Computed values

Fe1 In1 O3 [P6$_{3}$/mmc, hexagonal], (0001) biaxial strain, ε = -3% | PET-OMat-S (machine-learned potential) | elastic strain energy 24.34 meV per atom | half-trace of the in-plane stress tensor (compression negative) -10.99 GPa
Ge2 O8 Si1 Sn1 [Imm2, orthorhombic] | r²SCAN | effective mass of electrons 0.28 mₑ
Ge2C3 [R3m], -2.25% biaxial strain in the (0001) plane | GFN1-xTB (tight binding) | density of states within about 0.2 eV of the Fermi energy 0.131 states/eV per atom
rhombohedral Sb [R$\bar{3}$m, rhombohedral], +2.25% (0001) biaxial strain, out-of-plane dimension fixed | PBEsol (remark: without LO-TO splitting) | top zone-centre optical mode 134 cm-1 [experiment: unstrained Sb (A7 (Sb-I), R-3m): highest zone-centre phonon = 149.8 cm⁻¹ (300 K, Raman spectroscopy)]
Al1 O2 Rb1 [Pna2$_{1}$, orthorhombic] | PBE | maximum first-shell bond length around rubidium 3.179 Å
Hf1 Si2 Ti1 [Pmmm, orthorhombic] | MACE-MPA-0 (machine-learned potential) | average volume per atom 16.0 Å^3/atom
Si7 Sn1 [P$\bar{4}$3m, cubic], (001) biaxial strain, ε = -1% | PBE (remark: without LO-TO splitting) | top zone-centre optical mode 478 cm-1
O4 Ru1 Ti1 [P$\bar{4}$2$_{1}$m, tetragonal] | SevenNet-0 (machine-learned potential) | formation enthalpy -1.99 eV per atom
Al2 Ti1 W1 [P4/mmm, tetragonal] | EAM (force field) | K$_{0}$ 108 GPa
NiAs-type PtSb [P6$_{3}$/mmc, hexagonal] | r²SCAN | density of states within about 0.2 eV of the Fermi energy 0.447 states/eV per atom | ⟨v$_{F}$⟩ 7.766 10⁵ m/s
Nb1 Pt2 Se1 Te5 [P3m1, trigonal] | PBE | density of states within about 0.2 eV of the Fermi energy 0.540 states/eV per atom
Ge3 Si1 [P$\bar{3}$m1, trigonal], (11$\bar{2}$0) biaxial strain, ε = -1% | PET-OMAD-S (machine-learned potential) | elastic strain energy 2.029 meV per atom | half-trace of the in-plane stress tensor (compression negative) -1.496 GPa
Al2 Co1 Cu2 [R3m, rhombohedral] | EAM (force field) | K$_{0}$ 85 GPa
Ga1 Li1 Se2 [Ima2, orthorhombic] | revPBE+D3(BJ) | formation enthalpy -0.85 eV per atom
Mo2 Re1 S8 Ta1 [P2/m, monoclinic] | r²SCAN (remark: doubtful: it includes the strain energy of another functional's geometry) | formation enthalpy -0.70 eV per atom
Cu2 S2 Se2 W1, freestanding sheet, biaxially strained in plane by -0.8% | SevenNet-l3i5 (machine-learned potential) | elastic strain energy 0.708 meV per atom | mean in-plane 2D stress (positive = tensile) -0.334 N/m
Si1 Ti1 [Cmmm, orthorhombic], (001) biaxial strain, ε = +0.75% | r²SCAN | calculated band gap E$_{g}$ 0.00 eV [experiment: unstrained Si1 Ti1 (Pnma): band gap = 0 eV (metallic, no gap)]
N2 Nb1 Zr1 [Fd$\bar{3}$m, cubic] | revTPSS | density of states within about 0.4 eV of the Fermi energy 0.360 states/eV per atom
As1 Cd2 I1 [R3m, rhombohedral] | LDA | K$_{0}$ 32 GPa
Cd7 Se8 Zn1 [P3m1, trigonal], +1.2% shear deformation between [11$\bar{2}$0] and [0001] | r²SCAN | m$_{h}$* (harmonic average over directions) 0.285 mₑ | elastic strain energy 0.182 meV per atom | shear stress τ 0.160 GPa
Nb4 S5 Se3 [P3m1, trigonal], (0001) biaxial strain, ε = +2% | rev-vdW-DF2 | elastic strain energy 10.96 meV per atom | half-trace of the in-plane stress tensor (compression negative) 4.024 GPa
Ga3 In1 P3 Sb1 [Pmm2, orthorhombic], uniaxial strain ∥ [100]: +2.4%, transverse dimensions constant | GFN1-xTB (tight binding) | elastic strain energy 4.711 meV per atom | uniaxial stress (tension positive) 2.528 GPa
C1 Re3 Sn1 [Pm$\bar{3}$m, cubic] | PBEsol | formation enthalpy 0.45 eV per atom
Ag3 Ga3 Sn2 [Pmm2, orthorhombic], under 0.5 GPa pressure | PBE | maximum first-shell bond length around tin 3.542 Å | relative change in volume ΔV/V$_{0}$ -0.926 %
Hf1 N6 Nb5 [P$\bar{6}$m2, hexagonal] | vdW-DF2 | average volume per atom 11.7 Å^3/atom
S3 Se4 Te1 W4 [Cm, monoclinic] | r2SCAN+D3(BJ) (remark: doubtful) | effective mass of electrons 0.44 mₑ
Ge1 Si3 Sn2 [Imm2, orthorhombic], -2% [010] uniaxial strain | PBEsol (remark: doubtful: the gap is so narrow that the bands may be crossed or inverted) | calculated lowest direct bandgap 0.101 eV
LuScO2Br2 [P4mm] | SevenNet-l3i5+D3(BJ) (machine-learned potential) | K$_{0}$ 45 GPa
As4 S3 Te3, freestanding sheet | HSE06@PBE | calculated band gap E$_{g}$ 0.45 eV
hcp Ir [P63/mmc], +2% biaxial strain in the (0001) plane, other dimensions held | AM05+SOC (remark: doubtful) | ⟨v$_{F}$⟩ 4.411 10⁵ m/s
Nd1 O3 Ru1 [Pm$\bar{3}$m, cubic] | TPSS | net magnetization 0.40 μB per atom
D03-ordered Fe$_{3}$Al | MACE-MPA-0 (machine-learned potential) | average volume per atom 12.1 Å^3/atom